Task: estimate the DD-RSH-CAM result for Cd3SnS4 (space group I-42m) (on the lattice of Cd3SnSe4).
Answer: computed E_gap 2.23 eV

Task: estimate the SCAN result for ordered Sn0.25Si0.125Ge0.625 (space group Cm).
Answer: computed E_gap 0.00 eV

Task: estimate the PBEsol result for Al1 Li1 Sc1 Zn1 (space group F-43m).
Answer: computed E_gap 0.00 eV

Task: estimate the r2SCAN result for Cu2 Ni3 Ti1 (space group P4/mmm).
Answer: computed E_gap 0.00 eV

Q: What does PBEsol0 give for C1 Ge2 Pt3 Zr3 (space group I-4m2)?
A: The computed E_gap is 1.68 eV.

Q: What does LDA give for C1 O1 S1 (space group R3m) (external pressure of 4.5 GPa)?
A: The computed E_gap is 3.65 eV.

Task: estimate the PBEsol+D3(BJ) result for Be2 Br6 Cs1 K1 (space group Cm) ((100) in-plane biaxial strain of +0.75%).
Answer: computed E_gap 4.48 eV

Q: What does r2SCAN give for Ag1 O4 P1 Zn1 (space group I-4) ((001) in-plane biaxial strain of -0.8%)?
A: The computed E_gap is 2.41 eV.

Q: What does HSE06 give for Bi1 Ca1 Na1 (space group F-43m)?
A: The computed E_gap is 1.57 eV.

Q: What does r2SCAN give for C1 Mg1 Zr2 (space group R-3m) (constrained to the MgTi2C lattice)?
A: The computed E_gap is 0.00 eV.

Q: What does r2SCAN+rVV10 give for ZrTa3Al2C2 (space group P3m1)?
A: The computed E_gap is 0.00 eV.

Q: What does HSE06 give for Au1 In1 Zr1 (space group F-43m) (constrained to the TiAuIn lattice)?
A: The computed E_gap is 0.76 eV.

Task: estimate the PBEsol+DMFT result for Z-phase TaCrN (space group P4/nmm) (ε_biax = +1% in the (100) plane, all other strains zero).
Answer: computed E_gap 0.00 eV

Task: estimate the HSE06 result for F8 In1 Pd2 (space group C2/m) (-1% uniaxial deformation along [010]).
Answer: computed E_gap 0.00 eV

Task: estimate the PBEsol result for Cd1 Se3 Te1 Zn3 (space group Pmm2) (+2.4% axial strain along [010] at fixed cross-section).
Answer: computed E_gap 0.67 eV

Q: What does MS-PBEl give for As3 B1 Ga2 (space group I-4m2) (ε_biax = +3% in the (001) plane, all other strains zero)?
A: The computed E_gap is 0.59 eV.

Task: estimate the HSE06 result for Cr1 Mo4 Nb3 (space group P4/mmm) (constrained to the Nb3TiMo4 lattice).
Answer: computed E_gap 0.00 eV

Task: estimate the LDA result for Ni1 V5 (space group Cmmm).
Answer: computed E_gap 0.00 eV

Task: estimate the HSE06 result for Mg2 S4 Si1 (space group Fd-3m).
Answer: computed E_gap 2.23 eV

Q: What does r2SCAN+D3(BJ) give for C1 Lu8 Si5 (space group I-4)?
A: The computed E_gap is 0.00 eV.

In experiments on unstrained Co1 Ge2 (phase not stated), the band gap is 0 eV (metallic, no gap).
Task: estimate the PBEsol result for Co1 Ge2 (space group Fm-3m) (constrained to the CoSi2 lattice).
Answer: computed E_gap 0.00 eV

Q: What does HSE12s give for ordered Si0.5Ge0.25Sn0.25 (space group P3m1) ((10-10) in-plane biaxial strain of -3%)?
A: The computed E_gap is 0.00 eV.

Task: estimate the r2SCAN result for In1 Ni2 Zr1 (space group Fm-3m) (constrained to the TiNi2In lattice).
Answer: computed E_gap 0.00 eV

Task: estimate the TASK result for wolframite-type ZnWO4 (+2% uniaxial deformation along [010]).
Answer: computed E_gap 3.76 eV

Task: estimate the HSE06 result for O12 Tl6 W1 (space group R-3) (constrained to the La6WO12 lattice).
Answer: computed E_gap 1.32 eV

Task: estimate the HSE06 result for Al2 In1 N1 P2 (space group I-4m2) (-1.5% uniaxial deformation along [001]).
Answer: computed E_gap 1.19 eV

Task: estimate the HSE06 result for As4 Ca2 Cs1 Rb3 Sr2 (space group Fmm2).
Answer: computed E_gap 1.70 eV

Task: estimate the HSE06 result for PdCu4Sb (space group F-43m) (at 4 GPa).
Answer: computed E_gap 0.00 eV

Experiment gives SiO2 (phase not stated) a band gap of 9.0 eV (indirect).
Task: estimate the HSE06 result for SiO2 (space group C2221).
Answer: computed E_gap 7.49 eV

Task: estimate the LDA result for InGa3P2Sb2 (space group Amm2) (on the lattice of InGa3P2As2).
Answer: computed E_gap 0.00 eV

Task: estimate the r2SCAN+D3(BJ) result for ordered In1.5Al0.5S3 (space group Cm) (external pressure of 4 GPa).
Answer: computed E_gap 0.66 eV

When unstrained MoN (P63mc) is measured, the band gap is 0 eV (a metal, no gap).
Q: What does PBEsol give for MoN (space group P63/mmc) (+2.4% biaxial strain in the (11-20) plane)?
A: The computed E_gap is 0.00 eV.